Simulation summary

r²SCAN+rVV10 gives Ga2Al2BSb5 (space group R3m) a heat of formation of 0.00 eV per atom. r²SCAN+D3(BJ) predicts that TiPtSe3Te (space group P3m1) has a heat of formation of -0.82 eV per atom. SevenNet-0+D3(BJ) (machine-learned potential) predicts that YNbO4 (space group P2/c) has a V/N of 12.4 A^3/atom. As measured, YNbO4 (C2/c) has a volume of 12.22 Å³/atom (diffraction). r²SCAN gives BeO (space group P42/mnm) (+2.4% biaxial strain in the (100) plane) (remark: without LO-TO splitting) a maximum zone-center phonon frequency (no LO-TO splitting) of 955 cm^-1. In the lab, unstrained BeO (bromellite, P63mc) shows a highest zone-centre phonon of 1097 cm⁻¹ (Raman). SevenNet-l3i5 (machine-learned potential) predicts that PtGaAl2 (space group Cmcm, no. 63) has a bulk modulus K of 108 GPa. GGA-PBEsol gives MoRh2 (space group Cmcm, no. 63) a density of states within about 0.2 eV of the Fermi energy of 0.728 states/eV per atom, a G_Hill of 156.4 GPa, a VRH-averaged elastic modulus E of 400.2 GPa, a VRH Poisson's ratio of 0.279, a polycrystalline longitudinal sound velocity of 6.531 km/s and a shear sound speed (polycrystalline) of 3.615 km/s. HSE gives Mg2ZrN2 (space group P-3m1, no. 164) a V/N of 13.6 A^3/atom. PET-MAD-S 1.6 (machine-learned potential) predicts that TiCu3S4 (space group I-42m) has a C44 of 23.83 GPa, a VRH Poisson's ratio of 0.401, a polycrystalline longitudinal sound velocity of 5.136 km/s, a shear sound speed (polycrystalline) of 2.092 km/s and a Debye temperature from elastic constants of 268.2 K. GGA-PBEsol predicts that ScSnO2 (space group R-3m, no. 166) has a resistivity–mean free path product in the basal plane of 12.81 10⁻¹⁶ Ω m², a (ρλ)_c of 403.7 10⁻¹⁶ Ω m², a VRH Poisson's ratio of 0.311, a polycrystalline longitudinal sound velocity of 6.000 km/s, a shear sound speed (polycrystalline) of 3.143 km/s and a Debye temperature from elastic constants of 427.3 K. HSE gives Li2BeZnSb2 (space group P-4m2, no. 115) a theoretical bandgap of 1.33 eV. r²SCAN+D3(BJ) gives CsRbSn2O3 (space group R-3m, no. 166) a V/N of 24.4 A^3/atom. r²SCAN gives MgZrIrGa (space group F-43m) an electron effective mass of 1.46 mₑ. GGA-PBEsol predicts that Co4In3Ge (space group Pmmm) has a theoretical bandgap of 0.00 eV. RPA@r²SCAN predicts that HgSbAs (space group R3m, no. 160) (remark: doubtful: it includes the strain energy of another functional's geometry) has a heat of formation of 0.09 eV per atom. r²SCAN gives Au2Cu2SnSb (space group I4mm, no. 107) a lattice parameter along the a axis of 4.211 Å, a cell length c of 12.48 Å, a volumetric mass density of 11.42 g cm⁻³, a mean nearest-neighbour distance of 2.688 Å, a shortest center-to-vertex distance in the Sb coordination polyhedron of 2.787 Å and a longest center-to-vertex distance in the Sb coordination polyhedron of 2.985 Å. r²SCAN predicts that ordered Cd0.25Zn0.75S (space group Amm2, no. 38) (+1.6% biaxial strain in the (001) plane, other dimensions held) has a mean nearest-neighbour distance of 2.383 Å, a shortest center-to-vertex distance in the Cd coordination polyhedron of 2.508 Å and a longest center-to-vertex distance in the Cd coordination polyhedron of 2.522 Å. HSE predicts that La2Y2Ge2O (space group I4/mmm, no. 139) (on the lattice of La2Y2Sn2O) has a theoretical bandgap of 0.00 eV. LDA+U predicts that AuCuGa2O4 (space group P-6m2) has a V/N of 11.1 A^3/atom. r²SCAN gives Mo2IrNiCu2Al2 (space group P-4m2, no. 115) a density of states within about 0.2 eV of the Fermi energy of 0.870 states/eV per atom. GGA-PBEsol gives Rb3RhH6 (space group Fm-3m, no. 225) (-1.6% uniaxial strain along [110]) a lowest zone-center optical phonon frequency (negative if imaginary) of 75.76 cm^-1, a mean high-frequency relative permittivity of 3.569 and a direction-averaged n(0) of 1.889. r²SCAN+rVV10 predicts that Ag2SnPbBr6 (space group Cm, no. 8) (+1% biaxial strain in the (001) plane) has a V/N of 35.3 A^3/atom. r²SCAN gives rock-salt ScSe (space group Fm-3m, no. 225) (+1.5% biaxial strain in the (110) plane) a lowest zone-center optical phonon frequency (negative if imaginary) of 213.6 cm^-1. r²SCAN gives Cs2MgCdAs2 (space group P-4m2) a V/N of 31.5 A^3/atom. HSE predicts that MoRh2Zn (space group I4/mmm, no. 139) has a theoretical bandgap of 0.00 eV. vdW-DF3-opt2 predicts that K2Pt3Se4 (space group Fmmm, no. 69) (remark: doubtful: it relaxed to a cell whose proportions differ from the given one's by over 8%) has a hole effective mass m_h* harmonically averaged over directions of 0.390 mₑ. DD-RSH-CAM gives Sr3Ga3Ge2SbO14 (space group P321) (+3% biaxial strain in the (0001) plane) a theoretical bandgap of 6.91 eV. PET-OMat-S (machine-learned potential) predicts that Cs2Rb2AuBr3 (space group Cmmm, no. 65) has a G_Hill of 5.33 GPa, a VRH-averaged elastic modulus E of 13.67 GPa, a maximum phonon frequency at Γ (simulation cell) of 83.19 cm^-1, a mixing enthalpy with respect to Cmmm Cs4AuBr3 and Cmmm Rb4AuBr3 of 7.349 meV/atom, a VRH Poisson's ratio of 0.282 and a polycrystalline longitudinal sound velocity of 2.144 km/s. HSE gives Ti2N2O (space group C2/m, no. 12) a V/N of 10.8 A^3/atom. ωB97X predicts that B2NAs (space group P-4m2, no. 115) (at 7.5 GPa) has a theoretical bandgap of 5.55 eV. PET-OMat-S (machine-learned potential) predicts that AuCu I (+1% uniaxial strain along [110]) (remark: without LO-TO splitting) has a maximum zone-center phonon frequency (no LO-TO splitting) of 187 cm^-1. PBEsol+DMFT gives Hf2TaVC4 (space group I4/mmm) a theoretical bandgap of 0.00 eV. PET-OMat-S (machine-learned potential) gives Ta2NbSi2 (space group P4/mbm, no. 127) a G_Hill of 93.67 GPa, a VRH-averaged elastic modulus E of 242.3 GPa, a C11 of 298.7 GPa, a C12 of 160.6 GPa, a C13 of 135.8 GPa and a C33 of 297.6 GPa.